Computed values

- Na3As in P63/mmc: r2SCAN+rVV10 cell volume per atom 24.4 A^3/atom; vs observed: volume = 25.17 Å³/atom (diffraction)
- B₄Se₅S in P2₁/m, No. 11: r2SCAN+rVV10 mass density 3.28 g/cc, energy relative to competing phases 72 meV atom⁻¹, cohesion energy 4.35 eV per atom
- Co₃MnO₄ in R3̄m, No. 166: r2SCAN+U mass density 6.15 g/cc, energy relative to competing phases 14 meV atom⁻¹
- KMoF4 in C2: DFT-r2SCAN magnetic moment 0.00 μ_B/atom